DFT results

Within PET-OMat-S (machine-learned potential), Al₃In₉S₁₄ [Pm] is found to have a formation energy per atom of -0.59 eV per atom.
Cs₃RbPt₂Cl₁₂ [P4̄m2] was studied in MACE-MPA-0 (machine-learned potential), where its formation energy per atom equals -1.39 eV per atom.
Within PET-OMat-S (machine-learned potential), Ta2Sn2S6TeSe [P3m1] (remark: doubtful: it includes the strain energy of another functional's geometry) is found to have a formation energy per atom of -0.55 eV per atom.
MnFe₂Co [Imma] was studied in PBEsol, where its formation energy per atom equals 0.05 eV per atom.
Within optB88-vdW, orthorhombic PtSi [Pnma] (remark: doubtful: it includes the strain energy of another functional's geometry) is found to have a formation energy per atom of -0.58 eV per atom. When PtSi (Pnma) is measured, the formation enthalpy is -120 kJ/mol (298.15 K).
Within PBEsol, SnSi2Ge3 [Pmn21] (remark: doubtful: it includes the strain energy of another functional's geometry) is found to have a formation energy per atom of 0.05 eV per atom.
Fe₂PtPd [I4/mmm] was studied in PBEsol, where its formation energy per atom equals -0.13 eV per atom.
Hf₃Si₃N₈ [Imm2] was studied in PBE, where its formation energy per atom equals -0.98 eV per atom.